Sn3GeS2Se6 [P3m1]
functional: optB88-vdW
volume: 25.6 Å³/atom

SnAu<sub>2</sub>STe<sub>2</sub> [P3m1]
functional: PET-MAD-S 1.6 (machine-learned potential)
volume: 24.1 Å³/atom

C-type Lu<sub>2</sub>Si<sub>2</sub>O<sub>7</sub>
functional: PBE0-1/3
volume: 12.5 Å³/atom
observed: volume = 12.51 Å³/atom (293 K, diffraction)

Ni<sub>3</sub>Ir<sub>3</sub>CrV [P-6m2]
functional: mBEEF
volume: 12.3 Å³/atom